Computed values

At the hybrid DFT (HSE06) level, potassium scandium indium bromide (KScIn₂Br₆) (space group R3, no. 146) (at 3 GPa) shows a theoretical smallest direct gap of 3.314 eV.

According to hybrid DFT (HSE06), rhombohedral silver bismuth selenide (at 6 GPa) has a theoretical smallest direct gap of 1.409 eV and a median energy of the optical transitions of 3.184 eV.

According to r2SCAN+D3(BJ), La₄HF₃Cl₈ (space group Imm2, no. 44) (at 0.5 GPa) has a theoretical smallest direct gap of 4.381 eV.

At the hybrid DFT (HSE06) level, yttrium niobium selenide (YNbSe₄) (space group C2/c, no. 15) shows a theoretical smallest direct gap of 0.706 eV.

At the PBEsol0 level, Mg2Cd3S3Se2 (space group Imm2) (-0.5% uniaxial strain along [001]) shows a theoretical smallest direct gap of 2.914 eV.

According to rev-vdW-DF2, Pb₂SeTe (space group Cm, no. 8) has a theoretical smallest direct gap of 0.718 eV. In the lab, PbSe0.5Te0.5 (alloy, Fm-3m) shows a band gap of 0.3 eV (300 K, optical gap).

According to hybrid DFT (HSE06), magnesium cadmium zinc sulfide (Mg₂CdZnS₄) (space group P3m1, no. 156) has a theoretical smallest direct gap of 3.040 eV and a hole mass (harmonic mean over directions) of 0.597 m_e.

At the DFT-PBEsol level, BaBi2S4 (space group Cmcm) (on the lattice of SrBi2S4) shows a theoretical smallest direct gap of 0.843 eV.

At the DFT-PBEsol level, UO3 (space group P212121) (+1.8% shear strain between [100] and [010]) shows a theoretical smallest direct gap of 1.990 eV. When unstrained UO3 (P21) is measured, the band gap is 2.17 eV (experimental value quoted from Idriss).

According to N12-SX, C₄H₄N₈O₂ (space group P2₁/c, no. 14) (at 3 GPa) has a theoretical smallest direct gap of 3.341 eV.

According to PBE0, In₆PAs₅ (space group R3, no. 146) has a theoretical smallest direct gap of 1.158 eV and a median energy of the optical transitions of 4.678 eV.

According to HSE06+D3(BJ), C₁₀H₆B₂F₄N₄ (space group C2/m, no. 12) (at 6 GPa) has a theoretical smallest direct gap of 4.870 eV.

At the hybrid DFT (HSE06) level, magnesium lead zinc telluride (Mg₂PbZnTe₄) (space group Pm, no. 6) shows a theoretical smallest direct gap of 2.117 eV.

According to SCAN+rVV10, Al₂SiO₅ (space group Cmcm, no. 63) (constrained to the Al₂TiO₅ lattice) has a theoretical smallest direct gap of 5.342 eV. Measurements on unstrained Al2SiO5 (Pnma) find a band gap of 9.1 eV (single crystal, XPS valence edge plus core-level electron energy loss onset).

According to r2SCAN-L, C2H16B9N (space group P21) has a theoretical smallest direct gap of 3.613 eV.

At the DFT (r2SCAN) level, magnesium mercury cadmium telluride (MgHgCd₂Te₄) (space group R3m, no. 160) shows a theoretical smallest direct gap of 0.750 eV.

According to hybrid DFT (HSE06), Sc₃BiTe₅Se (space group P2₁/m, no. 11) has a theoretical smallest direct gap of 1.054 eV.

According to HSE06+D3(BJ), C₄F₁₂O₅Sb₂ (space group C2/c, no. 15) (at 2 GPa) has a theoretical smallest direct gap of 6.271 eV.

According to WC, cadmium mercury telluride (Cd₃HgTe₄) (space group Fmm2, no. 42) has a theoretical smallest direct gap of 0.278 eV. Experimentally, Cd0.75Hg0.25Te (alloy, F-43m) has an optical gap of 1.15 eV (film, electrodeposited as x = 0.72, annealed at 300 C with Hg loss, optical absorption).

According to DFT (r2SCAN), indium(I) bromide (space group Cmcm, no. 63) has a theoretical smallest direct gap of 1.641 eV. Experiment gives it a smallest direct gap of 2.33 eV (2 K, polarised reflection).

At the DSH level, KClF₆ (space group R3̄m, no. 166) ((112̄0) biaxial strain, ε = +1.6%) shows a theoretical smallest direct gap of 7.170 eV.

At the hybrid DFT (HSE06) level, GeP₄S₇ (space group P3̄m1, no. 164) shows a theoretical smallest direct gap of 0.534 eV.

At the hybrid DFT (HSE06) level, Li₃TeS₃F (space group R3m, no. 160) shows a theoretical smallest direct gap of 3.584 eV.

According to PBEsol0, beryllium arsenide (BeAs₂) (space group P2₁/c, no. 14) (at 5 GPa) has a theoretical smallest direct gap of 2.093 eV.